Calculated properties

* Zr₂CS MAX phase, neutral Sᵢ, relative to the pure elements, supercell of 32 atoms: PET-OMAD-S (machine-learned potential) E_f 4.6 eV
* (112̄0) ordered AlP₀.₇₅As₀.₂₅ surface (space group R3m), 9.8 Å thin film: DFT-HSE06 E_vac − E_CBM 4.4 eV
* Pt₃TeSe₅ (space group P3m1), Al(Pt) (site 2 of 3), 1 of 12 replaced: r2SCAN+D3(BJ) DOS near EF (about ±0.4 eV) 0.181 states/eV per atom
* (001) B1 RbCl surface, 6.5 Å thin film: DFT-HSE06 E_vac − E_CBM 1.0 eV [expt.: RbCl (Fm-3m): electron affinity = 0.5 eV (film, photoelectric yield with synchrotron radiation)]
* SnPtS₄ (space group P3̄m1), Sb(S) (next to 3 Pt), 1 of 16 replaced: PBE+D3(BJ) ΔE_sub 0.7 eV
* delafossite PdCoO2 (space group R-3m), (11-20) surface, 7.0 Å film: DFT (LDA) work function 4.9 eV [expt.: PdCoO2 (R-3m): work function = 7.8 eV (single crystal, (0001) face, scanning tunnelling microscopy)]
* NiPS₃ (space group C2/m): PBE+D3(BJ) max. atomic spin moment ms 1.078 μ_B [expt.: ordered moment = 1.05 μB (monoclinic layered honeycomb, for Ni, quoted from earlier experiment)]
* Be4La2YScO10 (space group P1): SevenNet-l3i5 (machine-learned potential) formation energy -3.1 eV atom⁻¹